SrBi$_{2}$O$_{6}$ (space group P-31m); optB88-vdW; lattice constant a: 5.644 Å; lattice constant c: 5.323 Å; vs experimental value: a = 5.541, c = 5.34 Å (diffraction)
KAg$_{2}$PS$_{4}$ (space group I-42m); r²SCAN-L; lattice constant a: 6.668 Å; lattice constant c: 8.171 Å; vs experimental value: a = 6.647, c = 8.169 Å (diffraction)
C15 ZrV2 (space group Fd-3m); r2SCAN; lattice constant a: 7.420 Å; vs experimental value: a = 7.445 Å (Cu2Mg type)
L12-ordered Fe$_{3}$Pt; HSEsol; lattice constant a: 3.740 Å; vs experimental value: a = 3.87 Å (diffraction)